DFT results

Crystal	Symmetry	Case	observed	Theory	Remark	Result
LiBi2	Cmcm	(010) surface, 7.6 Å film	-	rVV10	doubtful: it includes the strain energy of another functional's geometry	γ_surf 0.40 J m-2
Hf3ZrN4	Pm-3m	-	-	DFT-PBEsol	-	D(E) averaged from about 0.4 eV below to about 0.4 eV above EF 0.279 states/eV per atom
Hg2AsI	R3m	(11-20) surface, 9.0 Å film	-	DFT-PBEsol	-	calculated minimum direct band gap 1.353 eV
YInSSe₂	R3m	two-dimensional crystal, N = 2 layers	-	HSE06@PBE	-	calculated minimum direct band gap 2.054 eV
PtZnGa₈	C222	-	-	PET-MAD-S 1.6 (machine-learned potential)	-	Hill shear modulus 15.71 GPa; E_VRH 43.88 GPa; Poisson's ratio (Voigt–Reuss–Hill average) 0.397; speed of sound (longitudinal, polycrystalline) 3.537 km s⁻¹; transverse wave speed cT in a polycrystalline solid 1.462 km s⁻¹; Debye temperature (elastic) 186.3 K
TiNbGeSi₃	C2	(100) slab, slab thickness = 8.4 Å	-	PET-OMAD-S (machine-learned potential)	-	γ_surf 1.92 J m-2
Sn₂GeSe₆	P3̄1m	two-dimensional crystal, N = 2 layers	-	rev-vdW-DF2	-	calculated energy band gap 0.32 eV
ZrTi₃Te₄P₂	-	neutral titanium vacancy (VTi) (site 3 of 3) in a sheet, 20 atoms/cell	-	DFT (LDA)	-	E_vac − EF 5.16 eV
Ti₃Ta₃Ru₄Cu₂	P3̄m1	scandium substituting for titanium (ScTi) (14-fold site), x_Sc = 8.33%	-	r2SCAN+D3(BJ)	-	D(E) averaged from about 0.4 eV below to about 0.4 eV above EF 0.492 states/eV per atom
Mg₃GaAlO₆	R3m	chlorine substituting for oxygen (ClO) (site 4 of 6), 1-in-24 replacement	-	revPBE+D3(BJ)	doubtful	total spin magnetic moment of the cell 0.125 Bohr magnetons; maximum site-projected spin moment 0.012 Bohr magnetons
MnHgSSe	P3m1	(11-20) surface, 8.3 Å film	-	DFT-PBEsol	-	VBM depth below vacuum 4.90 eV
SnSi₇	R3	neutral tin vacancy (VSn), 32 atoms/cell	-	B3LYP	doubtful	total spin magnetic moment of the cell 0.000 Bohr magnetons
Hf3TiCN3	P4mm	(110) surface, 9.0 Å film	-	DFT-PBE	-	mean nearest-neighbour distance 2.144 Å; extent of the slab's atomic coordinates along the surface normal 6.977 Å; closest atom–atom distance 1.997 Å
ZrTaC2	R-3m	-	-	PET-OMat-S (machine-learned potential)	-	V/N 12.0 A^3/atom
NbWS₃Se	P3m1	neutral sulfur-on-tungsten antisite (SW), 24 atoms/cell	-	PBE+D3(BJ)	-	mean radial shift ⟨Δr⟩ of the defect's first neighbours (negative if inward) 0.070 Å; largest atomic shift in the host crystal 0.140 Å
Ge5Si	Cm	In substituting for Si, under +1.5% of biaxial strain in the (11-20) plane ({110} on the underlying cubic axes), 1 in 4	-	PET-MAD-S 1.6 (machine-learned potential)	-	substitution energy E_sub 0.18 eV
KNa2AuO	P4/mmm	-	-	DFT (LDA)	-	V/N 20.5 A^3/atom
SrPbTiSnO₆	R3m	-	-	MACE-MPA-0 (machine-learned potential)	-	highest zone-center phonon frequency of the computed cell 738.2 cm^-1
TiAlC₂	R3̄m	(101̄0) slab, slab thickness = 5.3 Å	-	DFT-PBE	-	mean nearest-neighbour distance 1.919 Å; extent of the slab's atomic coordinates along the surface normal 4.813 Å; closest atom–atom distance 1.408 Å
Pt₂GeSi	Pmn2₁	(100) slab, slab thickness = 3.7 Å	-	DFT-PBE	-	mean nearest-neighbour distance 2.458 Å; extent of the slab's atomic coordinates along the surface normal 2.995 Å; closest atom–atom distance 2.417 Å
stishovite (SiO2)	P42/mnm	(001) surface, 6.7 Å film	bulk SiO2 (P42/mnm): optical gap = 8.75 eV (single crystal, 290 K, optical absorption threshold)	PBE+D3(BJ)	-	calculated energy band gap 2.31 eV
Cu₄Al₃	R3̄m	-	-	EAM (force field)	-	lowest zone-center optical phonon frequency (negative if imaginary) 48.08 cm^-1
rock-salt scandium monoarsenide	Fm3̄m	neutral lithium at an interstitial site (Liᵢ), 32 atoms/cell	-	DFT-r2SCAN	-	D(E) averaged from about 0.4 eV below to about 0.4 eV above EF 0.138 states/eV per atom
GdInN₂	R3̄m	(112̄0) slab, slab thickness = 3.5 Å	-	HSE06+D3(BJ)	-	VBM depth below vacuum 4.00 eV
ZrSi2	-	(001) film, about 9 Å thick, with Hf for the outermost Zr	-	DFT-PBE	-	E_vac − EF 4.37 eV
rutile SnO2	P42/mnm	(001) surface, 8.0 Å film	SnO2 (P42/mnm): electron affinity = 4.5 eV	HSE06@PBE	-	CBM depth below vacuum 5.70 eV
InGaNAs	R3m	neutral indium vacancy (VIn), 28 atoms/cell	-	PBE+D3	-	D(E) averaged from about 0.4 eV below to about 0.4 eV above EF 0.214 states/eV per atom
CsNiCl3-type cesium cadmium tribromide	-	antimony substituting for cadmium (SbCd), 1-in-6 replacement	-	DFT (LDA)	doubtful: it includes the strain energy of another functional's geometry	substitution energy E_sub 2.65 eV
LiScS₂	R3̄m	(112̄0) slab, slab thickness = 5.5 Å	-	DFT-PBE	-	mean nearest-neighbour distance 2.476 Å; extent of the slab's atomic coordinates along the surface normal 3.805 Å; closest atom–atom distance 2.436 Å
Ti2CN	C2/m	(010) surface, 7.5 Å film	-	SevenNet-l3i5 (machine-learned potential)	-	γ_surf 2.92 J m-2
wurtzite gallium monoarsenide	-	(112̄0) slab, slab thickness = 12.2 Å	GaAs (phase not stated): band gap = 1.43 eV (low-temperature grown)	HSE06@PBE	-	calculated energy band gap 1.55 eV
Sr₆AlGaN₆	P6̄	neutral nitrogen vacancy (VN) (next to 1 Ga), 28 atoms/cell	-	PW91	doubtful: the moment doesn't fit the electron count, so bands are partly filled on this k-mesh	total spin magnetic moment of the cell 0.775 Bohr magnetons; maximum site-projected spin moment 0.039 Bohr magnetons